macedonite (TiPbO3) / PBEsol / lattice constant a 3.875 Å / lattice constant c 4.207 Å / density 7.968 g/cm³ / mean distance to the nearest neighbour 1.996 Å / shortest distance from Ti to its first shell of neighbours 1.773 Å / longest distance from Ti to its first shell of neighbours 1.970 Å [lab value: a = 3.9, c = 4.142 Å (tetragonal perovskite, 298 K, X-ray powder diffraction), density 7.78 g/cm³ (ceramic)]
Sn2Cu3Ag2Pd [No. 6], uniaxial [100] strain of -0.8% / PBE / lattice constant a 5.021 Å / lattice constant b 4.605 Å / lattice constant c 5.708 Å / density 9.440 g/cm³ / mean distance to the nearest neighbour 2.768 Å / shortest distance from Pd to its first shell of neighbours 2.792 Å
AlIn2Cu3O6 [No. 12], uniaxial [100] strain of +2% / PBEsol / lattice constant a 11.81 Å / lattice constant b 3.117 Å / lattice constant c 9.288 Å / density 6.020 g/cm³ / mean distance to the nearest neighbour 1.911 Å / shortest distance from O to its first shell of neighbours 1.820 Å
ordered Hg0.5Zn0.5S [No. 186], uniaxial [11-20] strain of +1.6% / r2SCAN / lattice constant a 3.962 Å / lattice constant c 13.22 Å / density 6.030 g/cm³ / mean distance to the nearest neighbour 2.389 Å / shortest distance from Zn to its first shell of neighbours 2.321 Å / longest distance from Zn to its first shell of neighbours 2.409 Å
Zn2CdTe3 [No. 20], under biaxial strain of +1.5% in the (100) plane / r2SCAN / lattice constant a 6.168 Å / lattice constant b 19.00 Å / lattice constant c 6.348 Å / density 5.589 g/cm³ / mean distance to the nearest neighbour 2.693 Å / shortest distance from Zn to its first shell of neighbours 2.662 Å
ReSTe [No. 160] / r2SCAN+D3(BJ) / lattice constant a 3.277 Å / lattice constant c 19.95 Å / density 9.286 g/cm³ / mean distance to the nearest neighbour 2.494 Å
Ca3Ni4Ge4 [I-43m] / PBE / lattice constant a 7.346 Å
CuS [P42/mmc] / PBEsol / lattice constant a 3.423 Å / lattice constant c 5.929 Å / density 4.570 g/cm³ / mean distance to the nearest neighbour 2.264 Å / shortest distance from S to its first shell of neighbours 2.264 Å / longest distance from S to its first shell of neighbours 2.264 Å [lab value: CuS (covellite, P63/mmc): density 4.67 g/cm³]
Ti3Lu4O12 [No. 148], under biaxial strain of -3% in the (0001) plane / r2SCAN / lattice constant a 5.219 Å / lattice constant c 26.28 Å / density 8.320 g/cm³ / mean distance to the nearest neighbour 1.969 Å / shortest distance from Ti to its first shell of neighbours 1.905 Å / longest distance from Ti to its first shell of neighbours 1.982 Å
Eu2Ca2Li5As5 [No. 63] / PBE+U / lattice constant a 4.269 Å / lattice constant b 34.80 Å / lattice constant c 8.305 Å
In6As5Sb [No. 156] / PBEsol / lattice constant a 4.357 Å / lattice constant c 21.37 Å / density 5.600 g/cm³ / mean distance to the nearest neighbour 2.648 Å / shortest distance from Sb to its first shell of neighbours 2.752 Å / longest distance from Sb to its first shell of neighbours 2.818 Å
TiSiC2 [P63mc], -3% uniaxial strain along [1-100] / PBE / lattice constant a 3.171 Å / lattice constant c 10.52 Å / density 3.558 g/cm³ / mean distance to the nearest neighbour 1.914 Å / shortest distance from C to its first shell of neighbours 1.888 Å / longest distance from C to its first shell of neighbours 2.121 Å
Y3TaO7 [Cmcm] / PBEsol / lattice constant a 7.358 Å / lattice constant b 10.43 Å / lattice constant c 7.437 Å / density 6.511 g/cm³ / mean distance to the nearest neighbour 2.086 Å / shortest distance from O to its first shell of neighbours 1.973 Å
Zn2GeSiN4 [No. 4] / PBEsol / lattice constant a 5.345 Å / lattice constant b 5.102 Å / lattice constant c 6.329 Å / density 5.532 g/cm³ / mean distance to the nearest neighbour 1.842 Å / β of the conventional cell 90.27 °
RbLiTa2O6 [R32], at 5 GPa / PBEsol / lattice constant a 5.488 Å / lattice constant c 13.74 Å / density 7.649 g/cm³ / mean distance to the nearest neighbour 2.075 Å / shortest distance from Rb to its first shell of neighbours 2.622 Å / longest distance from Rb to its first shell of neighbours 2.866 Å
Sc2YN3 [No. 139], under biaxial strain of +1.6% in the (001) plane / r2SCAN / lattice constant a 3.353 Å / lattice constant c 13.80 Å / density 4.727 g/cm³ / mean distance to the nearest neighbour 2.228 Å / shortest distance from Y to its first shell of neighbours 2.371 Å / longest distance from Y to its first shell of neighbours 2.380 Å
BN [No. 42], under biaxial strain of +2.4% in the (010) plane / rev-vdW-DF2 / lattice constant a 2.573 Å / lattice constant b 6.568 Å / lattice constant c 4.449 Å / density 2.193 g/cm³ / mean distance to the nearest neighbour 1.484 Å / shortest distance from N to its first shell of neighbours 1.484 Å [lab value: unstrained BN (phase not stated): density 2.27 g/cm³ (theoretical full density, non-cubic form)]
SnGe4SiN8 [Pm] / PBEsol / lattice constant a 8.060 Å / lattice constant b 3.107 Å / lattice constant c 8.153 Å / density 5.133 g/cm³ / mean distance to the nearest neighbour 1.821 Å / β of the conventional cell 119.5 °
Ru2Ta3 [No. 123], P = 4.5 GPa / PBEsol / lattice constant a 3.167 Å / lattice constant c 15.60 Å / density 15.82 g/cm³ / mean distance to the nearest neighbour 2.721 Å / shortest distance from Ta to its first shell of neighbours 2.700 Å / longest distance from Ta to its first shell of neighbours 3.266 Å
Nb4CN3 [No. 156] / r2SCAN / lattice constant a 3.117 Å / lattice constant c 21.04 Å / density 7.987 g/cm³ / mean distance to the nearest neighbour 2.195 Å
ordered InP0.75As0.25 [No. 115] / PBE / lattice constant a 4.255 Å / lattice constant c 12.02 Å / density 4.786 g/cm³ / mean distance to the nearest neighbour 2.597 Å
Sn2LaKO6 [No. 121], under biaxial strain of -0.75% in the (001) plane / PBEsol / lattice constant a 5.615 Å / lattice constant c 8.320 Å / density 6.475 g/cm³ / mean distance to the nearest neighbour 2.160 Å / shortest distance from K to its first shell of neighbours 2.711 Å / longest distance from K to its first shell of neighbours 3.494 Å
Ni3Pd3FeMn [No. 25] / PBEsol / lattice constant a 3.697 Å / lattice constant b 3.725 Å / lattice constant c 7.279 Å / density 10.04 g/cm³ / mean distance to the nearest neighbour 2.564 Å
Heusler InCo2Fe, uniaxial [111] strain of +2% / PBEsol / lattice constant a 5.900 Å / density 9.334 g/cm³ / mean distance to the nearest neighbour 2.537 Å / shortest distance from In to its first shell of neighbours 2.548 Å / longest distance from In to its first shell of neighbours 2.576 Å / mean transverse strain -0.558 % [lab value: unstrained InCo2Fe (Fm-3m): a = 5.716 Å (diffraction)]